Computed values

Fe1 Ga5 Mn4 in P4/mmm, no. 123 | r2SCAN+DMFT at 600 K with a fixed double counting | relative change in ρ at one-tenth of the assumed scattering rate: 4 % | S²σ (paramagnetic, DMFT, T = 600 K): 0.0 μW/(cm K²) | paramagnetic DMFT electronic thermal conductivity at 600 K: 8.4 W/mK
Mg1 O6 P2 in C2/c, no. 15 | Boltzmann equation in r2SCAN | proportion of κ_L due to wave-like phonon tunnelling at 300 K (Boltzmann equation, r2SCAN): 5.17 % | r2SCAN phonon thermal conductivity κ_ph in the direction of poorest heat conduction at 300 K: 4.91 W/mK | mean phonon Γ/ω (r2SCAN, 300 K): 1.3 % | Tr(κ_L)/3 at 300 K from DFT (r2SCAN) and the Boltzmann transport equation: 7.61 W/mK
Mg1 Te2 Zn1 in I-42d, no. 122 | r2SCAN+rVV10 | formation energy: -0.8 eV atom⁻¹
In7 La3 in Cmmm, no. 65 | r²SCAN | hyperbolic bandwidth: 0.00 eV | chroma √(a*² + b*²): 4 | lightness L*: 87 | CIELAB a*: -1 | b*: 4 | minimum principal-axis plasma energy ħω_p,min: 2.83 eV
Ag1 Fe2 Mo3 O12 in P-1, no. 2, gap: HSE06, wavelength: 589, thickness: 30 | r2SCAN+U with independent particles and HSE06's gap, at long wavelengths | static refractive index in the independent-particle approximation: 2.21 | IPA birefringence Δn(0) in the static limit: 0.117
rosenhahnite (Ca3Si3O8(OH)2) | r²SCAN | ρ_calc: 2.90 g/cm3 | energy above the convex hull of competing phases: 0 meV atom⁻¹ | cohesive energy per atom: 5.87 eV atom⁻¹; vs lab value: density = 2.905 g/cm³ (rosenhahnite, single crystal, X-ray density from cell)
Li1 P1 in P2_1/c, no. 14 | HSE06 | calculated energy band gap: 1.5 eV
O4 Si1 Zr1 in I4_1/amd, no. 141 | PBEsol, at 300 K with vibrations | atomic volume at 300 K with phonon contributions (PBEsol): 10.98 Å³ per atom; vs lab value: volume = 10.97 Å³/atom (diffraction)
Ce1 O5 Te1 in C2/c, no. 15, (110) face | r²SCAN | surface energy γ: 1.0 J m-2
Al10 Ba3 O20 Ti1 in C2/m, no. 12 | r²SCAN | magnetic moment: 0.0 Bohr magnetons per atom
La1 O6 Sb1 Zr1 in Pna2_1, no. 33 | r2SCANh | static relative permittivity: 16
Cd1 Cu2 O4 in I4_1/a, no. 88 | Boltzmann equation in r2SCAN+U | wave-like tunneling fraction of the lattice thermal conductivity at 300 K from the Boltzmann transport equation with r2SCAN+U: 4.00 % | κ_L,max/κ_L,min at 300 K from the r²SCAN+U phonon BTE: 1.26 | smallest principal value of the lattice thermal conductivity tensor at 300 K from the Boltzmann transport equation with r²SCAN+U: 8.50 W/mK | r2SCAN+U BTE mode-averaged phonon linewidth normalized by frequency at 300 K: 1.50 % | orientation-averaged phonon thermal conductivity at T = 300 K from r²SCAN+U Boltzmann transport calculations: 9.24 W/mK
Cu3 Ga1 Na4 O8 in P2/m, no. 10 | r2SCAN+U | magnetic moment: 0.0 Bohr magnetons per atom
Nb1 Rb1 S3 in Cmc2_1, no. 36 | r²SCAN | magnetic moment: 0.0 Bohr magnetons per atom
Ge1 H1 La1 in Pnma, no. 62, (001) face | r²SCAN | electron work function: 3.1 eV
BaSi4O9 in P321 | G0W0@r2SCAN, before the exciton | calculated G₀W₀ quasiparticle gap (excitonic effects neglected): 7.88 eV
Na4 Se4 Sn1 in P-42_1c, no. 114 | r2SCAN, of the electrons alone, at long wavelengths | double refraction: 0.019 | RI: 2.109
beta-NaSn | r²SCAN | compression modulus: 19 GPa
Ba2CdAsP in Cmc21, gap: own, wavelength: 589, thickness: 500 | r2SCAN with independent particles and HSEsol's gap, where absorption reaches 1 per μm | photon energy at which the absorption coefficient reaches 1 μm⁻¹: 1.40 eV
Al8 Fe3 in C2/c, no. 15, (20-1) face | r²SCAN | surface energy γ: 1.7 J m-2
wurtzite-stannite Cu2CdGeS4 in Pmn21 | r2SCANh, of the electrons alone, at long wavelengths | RI: 2.609 | double refraction: 0.094
Cu2CoTeO6 in Ibca | r2SCAN+U+rVV10 | compression modulus: 171 GPa
zinc-blende GeSi in F-43m, (210) surface | r²SCAN | surface energy γ: 1.4 J m-2
wurtzite AlN in P6_3mc, no. 186 | PBEsol, with the gap widened to HSE06's | electronic dielectric constant with a scissor shift to the HSE06 band gap: 4.0 | static dielectric constant with the band gap corrected to the HSE06 value: 7.7